Calculated properties

Formula	Symmetry	System	Method	Remark	Result	experimental value
ZrPdSn	P63/mmc	neutral Sn vacancy, 36-atom cell, from the pure elements	PET-MAD-S 1.6 (machine-learned potential)	-	defect formation enthalpy ΔH<sub>f</sub> 2.29 eV	-
PuSb<sub>2</sub>(110)	Cmce, no. 64	6.5-Å-thick slab	PBEsol+SOC	-	surface energy σ 0.78 J/m²	-
ordered Mg<sub>0.5</sub>Zn<sub>0.5</sub>Ga<sub>2</sub>O<sub>4</sub>	C2/m, no. 12	-	M05	-	theoretical largest gap near E<sub>F</sub> 4.604 eV; theoretical occupied-unoccupied gap 4.604 eV	Mg0.5Zn0.5Ga2O4 (alloy, Fd-3m): band gap 4.75 eV (optical absorption)
B2 W<sub>0.5</sub>Mo<sub>0.5</sub>	-	Nb substitutional on W (Nb<sub>W</sub>), 1 in every 16 substituted	DFT-PBEsol	-	density of states within about 0.4 eV of the Fermi energy 0.534 states/eV per atom	-
NaBeP(100)	P4/nmm, no. 129	13.1-Å-thick slab	PBEsol+D3(BJ)	-	electron affinity χ 2.36 eV	-
LaAu<sub>2</sub>GaSi(100)	P4/nmm, no. 129	10.8-Å-thick slab	HISS	-	E<sub>vac</sub> − E<sub>F</sub> 4.17 eV	-
Ca<sub>2</sub>MnBiO<sub>6</sub>(010)	C2/m, no. 12	5.6-Å-thick slab	DFT-HSE06	not the ground state	electron affinity χ 4.37 eV	-
ordered Hf<sub>1.5</sub>Ti<sub>0.5</sub>Pt<sub>3</sub>	Amm2, no. 38	-	optPBE-vdW	doubtful: it includes the strain energy of another functional's geometry	ΔE<sub>mix</sub> vs. I4/mmm Hf<sub>2</sub>Pt<sub>3</sub> and I4/mmm Ti<sub>2</sub>Pt<sub>3</sub> 7.207 meV/atom	-
NbMo<sub>2</sub>Se<sub>4</sub>Te<sub>2</sub>	-	W substitutional on Mo (W<sub>Mo</sub>) (next to 6 Se) in a sheet, 1 in every 6 substituted	AM05	doubtful: it includes the strain energy of another functional's geometry	energy of substitution 0.52 eV	-
Hf<sub>2</sub>TiPt<sub>2</sub>Ni<sub>2</sub>As<sub>4</sub>	Pm, no. 6	Co substitutional on Ni (Co<sub>Ni</sub>) (9-fold site), 1 in every 6 substituted	DFT-PBEsol	-	energy of substitution 0.05 eV	-
Ba<sub>2</sub>Ag<sub>3</sub>In<sub>6</sub>	P31m, no. 157	neutral In on the Ba site (In<sub>Ba</sub>), cell size N<sub>atoms</sub> = 33	DFT-PBEsol	-	density of states within about 0.4 eV of the Fermi energy 0.492 states/eV per atom	-
Ir<sub>2</sub>CoAl(11-20)	P3m1, no. 156	6.8-Å-thick slab	DFT-PBEsol	-	surface energy σ 2.64 J/m²	-
Co<sub>3</sub>Ni<sub>3</sub>Cu(10-10)	P6<sub>3</sub>/m, no. 176	11.3-Å-thick slab	r²SCAN+rVV10	doubtful: it includes the strain energy of another functional's geometry	surface energy σ 2.77 J/m²	-
GaPOS<sub>3</sub>	P1, no. 1	neutral missing O atom (V<sub>O</sub>), 36-atom supercell, referenced to the pure elements	DFT-HSE06	-	defect formation enthalpy ΔH<sub>f</sub> 3.72 eV	-
Y<sub>3</sub>PSe<sub>2</sub>(10-10)	P-3m1, no. 164	13.8-Å-thick slab	DFT-HSE06	doubtful: it includes the strain energy of another functional's geometry	surface energy σ 1.14 J/m²	-
Y3Te2Se	I4/mmm	(110) surface, 11.8 Å film	TASK	-	E<sub>vac</sub> − E<sub>F</sub> 2.41 eV	-
MoOCl3	C2	-	r²SCAN+rVV10	doubtful: the result may have an error that comes from the set-up or the analysis	largest local spin magnetic moment μ<sub>spin</sub> 0.465 μB	-
V<sub>4</sub>GaPb	P4/mmm, no. 123	-	PET-OMAD-S (machine-learned potential)	-	cell volume per atom 14.9 Å³ per atom	-
HgAsP	R3m	(11-20) surface, 3.5 Å film	DFT-PBEsol	-	avg. NN distance r<sub>NN</sub> 2.442 Å; distance between the top and bottom atomic planes of the slab 1.675 Å; closest atom–atom distance 2.191 Å	-
ordered Hg<sub>0.4</sub>Zn<sub>0.6</sub>Se<sub>0.6</sub>Te<sub>0.4</sub>	R3m, no. 160	-	Stillinger-Weber (force field)	-	cell volume per atom 26.8 Å³ per atom	-
Ba<sub>2</sub>Al<sub>7</sub>Ge	P-4m2, no. 115	neutral missing Al atom (V<sub>Al</sub>) (site 4 of 5), cell size N<sub>atoms</sub> = 40	r²SCAN+SOC	-	density of states within about 0.4 eV of the Fermi energy 0.297 states/eV per atom	-
GaAl5P2As4	P3m1	neutral Al vacancy (site 2 of 5), 48-atom cell	DFT (LDA)	doubtful: the moment doesn't fit the electron count, so bands are partly filled on this k-mesh	total spin moment m<sub>s</sub> of the cell 1.211 μB; largest local spin magnetic moment μ<sub>spin</sub> 0.476 μB	-
YCu<sub>2</sub>Sb<sub>2</sub>S<sub>2</sub>O<sub>4</sub>	I4/mmm, no. 139	neutral missing Cu atom (V<sub>Cu</sub>), 44-atom supercell, referenced to the pure elements	HSE06+D3(BJ)	doubtful: it includes the strain energy of another functional's geometry	defect formation enthalpy ΔH<sub>f</sub> 1.67 eV	-
FrK2AgAu2Bi2	C2/m	-	PET-MAD-S 1.6 (machine-learned potential)	-	bulk modulus B 20 GPa	-
Hf<sub>2</sub>TiSiC<sub>4</sub>	P3m1, no. 156	Nb substitutional on Ti (Nb<sub>Ti</sub>), 1 in every 4 substituted	DFT-HSE06	-	theoretical largest gap near E<sub>F</sub> 1.437 eV; theoretical occupied-unoccupied gap 0.000 eV	-
ordered W<sub>0.5</sub>Mo<sub>0.5</sub>Ge<sub>0.5</sub>Si<sub>1.5</sub>	P4mm, no. 99	neutral Ge on the Mo site (Ge<sub>Mo</sub>), 24-atom supercell, referenced to the pure elements	PET-OMat-S (machine-learned potential)	-	defect formation enthalpy ΔH<sub>f</sub> 4.82 eV	-
full-Heusler MgPd<sub>2</sub>Sb(110)	-	4.6-Å-thick slab	DFT-PBEsol	-	E<sub>vac</sub> − E<sub>F</sub> 4.17 eV	-
Ta<sub>4</sub>NbTe<sub>4</sub>	I4/m, no. 87	-	DFT-r2SCAN	doubtful: it relaxed to a cell whose proportions differ from the given one's by over 8%	transverse acoustic velocity v<sub>T</sub> in polycrystalline form 1.750 km s⁻¹; Θ<sub>D</sub> (elastic) 202.1 K	-
SrAg<sub>2</sub>In<sub>5</sub>(100)	Immm, no. 71	11.0-Å-thick slab	DFT-r2SCAN	-	density of states within about 0.2 eV of the Fermi energy 0.473 states/eV per atom	-
V2Rh9Al	P4/mmm	Zn substituting for Al, 1 in 4	DFT-PBEsol	-	energy of substitution 1.42 eV	-
hexagonal YInO<sub>3</sub>	P6<sub>3</sub>cm, no. 185	Ru substitutional on In (Ru<sub>In</sub>), 1 in every 6 substituted	DFT (LDA)	doubtful: it includes the strain energy of another functional's geometry	energy of substitution 3.84 eV	-
Sr<sub>4</sub>BiTe<sub>3</sub>	Pm-3m, no. 221	neutral Bi on the Sr site (Bi<sub>Sr</sub>) (next to 6 Te), cell size N<sub>atoms</sub> = 32	r²SCAN+SOC	-	density of states within about 0.4 eV of the Fermi energy 0.383 states/eV per atom	-